Simulation summary

| Formula | Space group | System | experiment | Functional | Remark | Result |
|---|---|---|---|---|---|---|
| GaGeBi2 | #225 | - | - | DFT-LDA | - | ΔEf 0.24 eV/atom |
| Co3PdPt2 | #38 | - | - | PBEsol+DMFT | - | largest screened d-shell local moment in the paramagnetic phase 1.512 Bohr magnetons; maximum short-time (τ = 0) d-shell moment 1.876 Bohr magnetons; quasiparticle mass renormalization 3.016 |
| Pt10NiPd | #12 | - | - | PBEsol+DMFT | - | calculated bandgap energy 0.00 eV |
| TiNb2C2 | #127 | - | - | PET-OMat-S (machine-learned potential) | - | volume 11.8 Å³ per atom |
| GeV5C5Sn | #25 | - | - | r2SCAN meta-GGA | - | net spin moment 0.27 Bohr magnetons per atom |
| Cu4CoSn2S7 | #5 | - | - | HSE06 hybrid DFT | not the ground state | me* 0.17 m_e |
| In4SeS3 | Cm | - | - | rev-vdW-DF2 | - | volume 27.6 Å³ per atom |
| Cu3Ag3In2 | R-3m | -3% biaxial strain in the (10-10) plane | - | DFT (PBEsol) | - | volume 15.5 Å³ per atom |
| FeCo3Zn4 | #123 | (001) in-plane biaxial strain of +3% | - | DFT (PBEsol) | - | net spin moment 0.63 Bohr magnetons per atom |
| YSc4InN6 | #156 | - | - | r2SCAN meta-GGA | - | bulk modulus B 199 GPa |
| LuTaO4 | Cmc21 | +3% uniaxial strain along [001] | unstrained LuTaO4 (P2/c): volume 11.92 Å³/atom (diffraction) | r2SCAN meta-GGA | - | volume 13.3 Å³ per atom |
| HgIn4Sb4Te | R3m | - | - | MACE-MPA-0 (machine-learned potential) | - | wavenumber of the lowest-lying optical phonon at the Brillouin zone centre (negative if imaginary) 18.72 1/cm |
| L12 Pd3Sn | #221 | - | - | HSE06 hybrid DFT | - | ΔEf -0.68 eV/atom |
| Na2VS2F | #12 | under +3.38% shear between [010] and [100] | - | HSE06 hybrid DFT | doubtful: the result may have an error that comes from the set-up or the analysis | largest local spin magnetic moment μ_spin 1.816 Bohr magnetons |
| MnFeGe | #194 | - | - | MACE-MPA-0 (machine-learned potential) | - | volume 12.5 Å³ per atom |
| Fe3Ni | #65 | - | - | DFT (PBEsol) | - | orbital moment m_orb of the most strongly magnetic element 0.046 Bohr magnetons |
| Sn2MnSe3S3 | #8 | - | - | DFT-LDA | - | largest local spin magnetic moment μ_spin 3.113 Bohr magnetons |
| Mg2AsN3 | #36 | under +1.12% shear between [100] and [001] | - | HSE06 hybrid DFT | - | nearest-neighbor distance averaged over all atoms 1.872 Å; distance from arsenic to the closest atom in its first coordination shell 1.755 Å; d_max from As to its first coordination shell 1.851 Å |
| Sc3NiZn2 | P-3m1 | at 12 GPa | - | DFT-LDA | - | N(E) within ~0.2 eV of EF 0.672 states/eV per atom |
| CuAu-ordered InAlAs2 | #115 | 2 GPa | - | DFT-LDA | - | calculated lowest direct bandgap 0.642 eV |
| KLiZn3O4 | Cm | +0.5% biaxial strain in the (001) plane | - | r2SCAN meta-GGA | - | harmonic mean of the directional hole effective masses 1.134 m_e; energy relative to the unstrained structure 0.154 meV/atom; direction-averaged in-plane stress σip (positive for tension) 0.695 GPa |
| CePtSi | I41md | at 4.5 GPa | - | rVV10+SOC | - | N(E) within ~0.2 eV of EF 1.965 states/eV per atom |
| Nb11Ta | #65 | 3 GPa | - | r2SCAN+D3(BJ)-ATM | - | N(E) within ~0.4 eV of EF 1.334 states/eV per atom |
| Hf2Zr2CN3 | P3m1 | - | - | TPSS | - | calculated bandgap energy 0.00 eV |